Within DFT (PBEsol), molybdenum diarsenide (Cmc21) (at 6 GPa) is found to have a mean atomic volume of 16.1 Å3/atom. When MoAs2 (C2) at ambient pressure is measured, the volume is 16.77 Å³/atom (diffraction).
Within PET-MAD-S 1.6 (machine-learned potential), TcAgF6 (R-3) is found to have a mean atomic volume of 14.5 Å3/atom.
CuInSi2O6 (R3) (+0.5% biaxial strain in the (0001) plane) was studied in HSE06 hybrid DFT (remark: doubtful), where its reciprocal of the direction-averaged inverse hole effective mass equals 3.751 m_0.
PbHg2SeTe2 (Cm) was studied in PET-OMAD-S (machine-learned potential), where its heat of formation equals -0.14 eV/atom.
ZrNb2Si2C5 (P3m1) (P3m1 order with 10% unlike pairs) was studied in HSE06 hybrid DFT (remark: doubtful: it includes the strain energy of another functional's geometry), where its energy difference ΔE with respect to the P3m1 arrangement having 20% dissimilar-atom pairs equals 0.712 meV per atom.
BaZrN2 (R-3m) was studied in optB88-vdW (remark: doubtful: the average over energy may be far from the value at the Fermi level itself, and can even change the other way), where its near-Fermi-level density of states (DOS, window half-width ≈ 0.2 eV) equals 0.148 states/eV per atom.
Within DFT (PBEsol), ZnMn2TiO6 (R3) (remark: without LO-TO splitting) is found to have a top zone-centre optical mode of 630 cm⁻¹.
magnesium orthogermanate (I-42d) was studied in SevenNet-l3i5 (machine-learned potential), where its heat of formation equals -2.30 eV/atom.